Computed values

r²SCAN run on Ni4NaAs3 (P4/mmm) finished: formation energy = -0.33 eV per atom
r²SCAN run on famatinite-type Cu3AsSe4 finished: ρ = 5.64 g/cm3, energy above the lowest-energy combination of other phases = -8 meV atom⁻¹, cohesive energy (E_coh) = 3.28 eV per atom, total DOS at the Fermi energy = 0.25 per eV per atom [experimental value: density = 5.74 g/cm³ (298 K, pycnometric)]
Eliashberg theory (on r2SCAN's linear response, with PBEsol's spin-orbit correction) run on Hf3ScN4 (Pm-3m) finished: ξ_0 (clean limit, r2SCAN + any SOC correction) = 160 nm, λ_ep⟨(ħω)²⟩ in r²SCAN, including any correction for spin–orbit coupling = 1065 meV², logarithmic average phonon frequency ω_log = 28.7 meV
G0W0@r2SCAN run on ZnMg3S4 (Pmn21) finished: G0W0 onset of fast impact ionisation for electrons = 9.01 eV, hole energy at the onset of rapid impact ionization from G₀W₀ = 11.4 eV, G0W0 quasiparticle lifetime of electrons 15 eV above the conduction band minimum = 0.68 fs, one-shot GW band gap adopted for the impact-ionization rate calculation = 5.03 eV
Boltzmann equation in PET-OMat, on a structure that the potential relaxed and DFT didn't run on AlLiC2O6 (R-3), temperature: 300, grain: 20 finished: mean phonon thermal conductivity κ_ph at 300 K from the Peierls-Boltzmann equation with a learned interatomic potential = 6.23 W/mK, maximum directional lattice thermal conductivity κ_lat at T = 300 K (BTE with MLIP force constants) = 7.89 W/mK, Boltzmann-transport lattice thermal conductivity κ_l along the poorest-conducting direction at 300 K from a machine-learned force field = 2.90 W/mK, ratio of largest to smallest principal lattice thermal conductivity at 300 K from the phonon Boltzmann equation with a machine-learnt potential = 2.72, directionally averaged lattice thermal conductivity κ_L of the isotopically pure crystal at 300 K from the phonon BTE with an ML potential = 6.27 W/mK, average fractional linewidth Γ/ω at T = 300 K from the phonon BTE with an ML potential = 5.38 %
r²SCAN run on FeMo4Hf9 (P63/mmc) finished: spectral width of the hyperbolic region = 0.00 eV, CIELAB chroma C*_ab = 1, L* colour parameter = 80.1, red–green coordinate a* = 1, b* value = 1, minimum principal-axis plasma energy ħω_p,min = 1.82 eV
QSGW run on corundum-type Nb2Mg4O9 finished: computed energy band gap = 7.25 eV
r2SCAN+rVV10 run on InZnAsTe (R3m) finished: maximum directional lattice thermal conductivity at 300 K from the Boltzmann transport equation with r2SCAN = 13.20 W/mK
r²SCAN run on alpha-Mg2SiO4, (010) surface plane finished: IP = 5.84 eV
Boltzmann equation in r2SCAN+U run on CuGd3O6 (P-1), temperature: 300 (remark: without scattering by spins) finished: average lattice thermal conductivity at 300 K (r2SCAN+U) = 3.71 W/mK, κ_lat along the lowest-conductivity axis (T = 300 K, BTE, r²SCAN+U) = 3.13 W/mK, κ_L,max/κ_L,min at 300 K from the r²SCAN+U phonon BTE = 1.30
r2SCANh run on BaAuO2 (C2/m) finished: computed energy band gap = 2.47 eV
r²SCAN run on CaSr2Si2N2 (P21/m), (11-1) surface plane finished: surface energy = 0.79 J/m2
r²SCAN run on Ti4ScN5 (C2/m), (31-2) surface plane finished: surface energy = 1.48 J/m2
r²SCAN run on Sc2S (P4/nmm) finished: average volume per atom = 20.6 Å³ per atom
HSE run on Al3GaAs4 (P-43m) finished: formation energy = -0.57 eV per atom
r²SCAN run on Ti6GeC4As (P-6m2) finished: ρ = 5.46 g/cm3, energy above the lowest-energy combination of other phases = 2 meV atom⁻¹, cohesive energy (E_coh) = 6.42 eV per atom, total DOS at the Fermi energy = 0.36 per eV per atom
r2SCAN+rVV10 run on PbNa4Si2Se6 (C2) finished: magnetization M = 0.00 μB per atom
r2SCAN+rVV10 run on Cu2Mg (Cmcm) finished: ρ = 6.21 g/cm3, energy above the lowest-energy combination of other phases = 102 meV atom⁻¹, cohesive energy (E_coh) = 3.37 eV per atom, total DOS at the Fermi energy = 0.26 per eV per atom [experimental value: Cu2Mg (phase not stated): density = 5.8317 g/cm³ (single crystal, 80 K)]
r2SCAN+U run on V2Ga4O9 (P-3c1) finished: average volume per atom = 9.9 Å³ per atom
r2SCAN+rVV10 run on In2PbTe4 (Cccm), (021) surface plane finished: surface energy = 0.31 J/m2
HSE run on ilmenite-type SnCaO3 finished: computed energy band gap = 4.62 eV [experimental value: band gap = 4.4 eV (powder, optical absorption)]
r²SCAN run on NbZrC2 (R-3m) finished: r2SCAN square-wire resistivity ρ (w = 8 nm, T = 300 K, any SOC correction included) = 35.0 μΩ-cm, electron Drude lifetime τ_D at T = 300 K from r2SCAN, with spin–orbit correction if any = 6.6 fs, phonon contribution to the resistivity at 77 K from Ziman's formula with the r2SCAN functional and any spin-orbit coupling (SOC) correction = 2.10 μΩ-cm, ħω_p (r2SCAN, incl. any SOC correction) = 5.69 eV, temperature coefficient of the phonon-limited resistivity at 300 K (r2SCAN, with any spin-orbit correction) = 0.449 % per K, resistivity anisotropy ρ_max/ρ_min (r2SCAN, with any spin-orbit correction) = 1.19
r²SCAN run on V3Ta (Fm-3m) finished: magnetization M = 0.00 μB per atom
r²SCAN run on Mn7Pt9 (I4/mmm) finished: formation energy = -0.70 eV per atom